cubic NbNa₃Se₄ [No. 217] / PBEsol / mh* (harmonic average over directions): 0.601 m_e / stiffness matrix element C11: 42.24 GPa / stiffness matrix element C12: 13.29 GPa / stiffness matrix element C44: -0.99 GPa / G_Hill: 3.34 GPa
LiFeZr2O6 [R3] / PBEsol (remark: without LO-TO splitting) / highest Γ-point phonon frequency: 680 cm-1
monoclinic CdZn₂HgSSe₃ [No. 8], ε_biax = -0.75% in the (001) plane / HSE06 / theoretical smallest valence-to-conduction band gap at the same k-point: 1.304 eV / E(ε) − E(0): 0.688 meV atom⁻¹ / direction-averaged in-plane stress σip (positive for tension): -0.589 GPa
BaSr2Pb3Se6 [C2/m] / HSE06 / mass per unit volume: 6.247 g/cm³ / average distance from each atom to its closest neighbor: 3.086 Å / lattice constant a: 7.714 Å / b lattice parameter: 13.35 Å / c lattice constant: 7.710 Å / lattice angle β of the conventional cell: 109.5 degrees
tetragonal Ga₄PAs₃ [No. 115] / mTASK / theoretical smallest valence-to-conduction band gap at the same k-point: 1.919 eV; vs experiment: Ga4PAs3 (alloy, F-43m): band gap 1.72 eV (film, photoluminescence)
Ag2TeBr6 [R-3] / LDA / formation energy per atom: -0.8 eV atom⁻¹
orthorhombic Ni₃Rh₂ [No. 71], (100) biaxial strain, ε∥ = -1.5%, ε⊥ = 0 / SevenNet-l3i5 (machine-learned potential) / min. optical phonon freq. at Γ (imag. as negative): 94.22 cm-1
trigonal Rh₄Cu₃Ge₂ [No. 164] / PBEsol / formation energy per atom: -0.3 eV atom⁻¹
cubic PtMgLiSb [No. 216] / r2SCAN / theoretical Eg: 0.0 eV
orthorhombic PbSrO₂ [No. 59] / MACE-MPA-0 (machine-learned potential) (remark: doubtful: it relaxed to a cell whose proportions differ from the given one's by over 8%) / V/N: 23 Å^3/atom
cubic AgLiMg₂ [No. 225], cell parameters taken from Mg₂PtAg / PBEsol / electron-phonon resistivity at 300 K: 4 μΩ-cm
tetragonal InZnAu₄Sr [No. 119] / GAM / electronic density of states near the Fermi level (within about 0.2 eV): 0.388 states/eV per atom